Simulation summary

Crystal & Symmetry & System & Functional & Remark & Result & experimental value \\
\hline
Zn2SiTe4 & I-42m & - & G0W0 with spin-orbit coupling & - & computed band gap 2.1 eV & - \\
N5 Ti8 & R$\bar{3}$m, #166 & double counting: following, bands: r2scan, kelvin: 600, wavelength: 5000 & r2SCAN+DMFT at 600 K with no U on the anions & - & paramagnet's gap in DMFT's optics 0.0 eV; reflectance at 5000 nm by DMFT 87 %; absorption coefficient at 5000 nm by DMFT 29.0 per μm; weight of the conductivity under 0.5 eV by DMFT, as a share of the bands' 95 %; solar absorptance of a flat surface by DMFT 41.6 %; daylight transmittance of a metal's 10 nm film by DMFT 23 % & - \\
P6 Sn2 Sr5 & Pbam, #55 & - & r2SCAN+rVV10 & - & shear modulus 30 GPa; Young's modulus 76 GPa & - \\
Ba3 Lu4 O9 & R32, #155 & - & r2SCAN0 & - & computed band gap 5.8 eV & Ba3 Lu4 O9 (R3): band gap = 5.64 eV (powder, diffuse reflectance) \\
Ba5 I5 Sn1 & C2/m, #12 & - & r²SCAN & - & volume 49 Å³ per atom & - \\
Cd6 O8 Pd1 & Fm$\bar{3}$m, #225 & temperature: 300 & Boltzmann equation in the hybrid HSE06 & - & mean lattice thermal conductivity at 300 K by the Boltzmann equation in HSE06 4.69 W/(m K); lattice thermal conductivity in its worst direction at 300 K by the Boltzmann equation in HSE06 4.69 W/(m K); ratio of the best direction's lattice thermal conductivity to the worst's at 300 K by the Boltzmann equation in HSE06 1.00; mean width of the phonons, as a share of their frequency, at 300 K by the Boltzmann equation in HSE06 4.07 %; share of the lattice thermal conductivity that is tunnelling between modes at 300 K by the Boltzmann equation in HSE06 8.84 % & - \\
Cd2 Cu1 Ga1 Te4 & I$\bar{4}$2m, #121 & - & HSE06 & - & volume 31 Å³ per atom & - \\
Hf8C5 & R-3m & - & r²SCAN & - & share of the positive part of the expansion at 300 K that modes with a negative Grüneisen parameter cancel, by r2SCAN 0.00 %; mean linear thermal expansion at 300 K in the full quasi-harmonic approximation by r2SCAN 5.1 10⁻⁶/K & - \\
C4 F6 Hg1(01$\bar{1}$) slab & P$\bar{1}$, #2 & - & r2SCAN+rVV10 & - & surface energy 0.2 J/m² & - \\
ordered Mg$_{0.75}$Hg$_{0.25}$Te & R3m, #160 & - & r2SCAN+rVV10 & - & volume 34 Å³ per atom & - \\
indium oxyhydroxide (InO(OH)) & Pmn2$_1$, #31 & - & HSE06+D3 & - & net magnetic moment 0.0 μB per atom & - \\
As4 Na4 Sr2 Ti1 & Cmc2$_1$, #36 & - & HSE06 & - & computed band gap 1.9 eV & - \\
Ca2 Ni3 O8 & C2/m, #12 & - & Boltzmann equation in r2SCAN & - & share of the lattice thermal conductivity that is tunnelling between modes at 300 K by the Boltzmann equation in r2SCAN 1.24 %; ratio of the best direction's lattice thermal conductivity to the worst's at 300 K by the Boltzmann equation in r2SCAN 1.60; lattice thermal conductivity in r2SCAN at 300 K in the worst direction 14.47 W/(m K); mean width of the phonons, as a share of their frequency, at 300 K by the Boltzmann equation in r2SCAN 0.66 %; mean lattice thermal conductivity at 300 K by the Boltzmann equation in r2SCAN 19.42 W/(m K) & - \\
Pt2 Rb1 Se3 & R$\bar{3}$m, #166 & - & r²SCAN & - & shear modulus 15 GPa; Young's modulus 39 GPa & - \\
Ga1 In1 Te4 Zn1 & I$\bar{4}$, #82 & - & AMSET without the carriers' screening of phonons (r2SCAN's bands fitted to HSE06's, with spin-orbit coupling) & - & mobility of holes at 600 K by AMSET 35 cm²/(V s); peak power factor with holes at 600 K by AMSET 14.6 μW/(cm K²); Seebeck coefficient with 10¹⁹ holes per cm³ at 600 K by AMSET 368 μV/K; peak figure of merit with holes at 600 K for an assumed lattice 0.59; mobility of holes at 600 K by AMSET along the second-best axis 35 cm²/(V s); rate at which polar phonons scatter holes in the pure crystal at 600 K 82.3 per ps & - \\
P2 Rh2 Sr1 & I4/mmm, #139 & - & r²SCAN & - & volume 18 Å³ per atom & - \\
Sc2 Se1 Si1 & I4$_1$/amd, #141 & - & r2SCAN+rVV10 & - & bulk modulus 85 GPa & - \\
Ge1 Li2 Te4 Tl2(120) slab & Fmm2, #42 & - & r²SCAN & - & surface energy 0.2 J/m² & - \\
ordered CdSn$_{0.5}$Ge$_{0.5}$P$_2$ & I$\bar{4}$, #82 & - & r2SCANh & - & formation energy -0.2 eV per atom & - \\
CaMgF4 & P21/c & - & r²SCAN & - & density 3.15 g/cm³; energy above competing phases 25 meV/atom; cohesive energy 5.23 eV/atom & - \\
SrNiRh & Imma & - & r²SCAN & the magnetic order is undecided & largest atomic moment 0.38 μB; magnetisation 0.00 T; size of the spin polarisation at Fermi level 0.00 %; lead of parallel spins over the best other order -2 meV per magnetic atom & - \\
γ-sodium tetrafluoroberyllate & Pnma, #62 & - & HSE06 & - & computed least direct gap 9.23 eV & - \\
Ga1 Pr1 Te2 & Cmcm, #63 & - & r2SCAN+rVV10 & 4f levels left out & computed band gap 0.0 eV & - \\
Ti6Ga2N & P-3m1 & - & r²SCAN & - & volume 15 Å³ per atom & - \\
F8 Hf1 Li2 Pb1 & I$\bar{4}$, #82 & - & PBE0, of the electrons alone, at long wavelengths & - & birefringence 0.046; refractive index 1.557 & - \\
Au2 O4 Sr1 & I4$_1$/a, #88 & - & r²SCAN & - & lattice thermal conductivity in its best direction at 300 K by the Boltzmann equation in r2SCAN 16.78 W/(m K) & - \\
Cu1 In3 P2 Te2 & P$\bar{4}$m2, #115 & - & TASK & - & computed band gap 0.7 eV & - \\
Ge3 Pd2 Pr3 & Cmcm, #63 & - & r²SCAN & - & width of the hyperbolic range of photon energy 0.00 eV; chroma C* 7; lightness L* 71; redness a* 2; yellowness b* 6; least plasma energy over polarisations 1.24 eV & - \\
Hf1 O4 Sn1 & Cmmm, #65 & - & PBE0 & - & formation energy -2.6 eV per atom & - \\
Ag3 Ge1 Te4 & Pm$\bar{3}$m, #221 & - & r2SCAN+rVV10 & - & bulk modulus 67 GPa & - \\
TlSbF6 & R-3m & (11-20) surface & r2SCAN+rVV10 & - & ionization potential 8.9 eV & - \\
Ca3 Ir1 Si3(010) slab & Cmcm, #63 & - & r²SCAN & - & work function 2.1 eV & - \\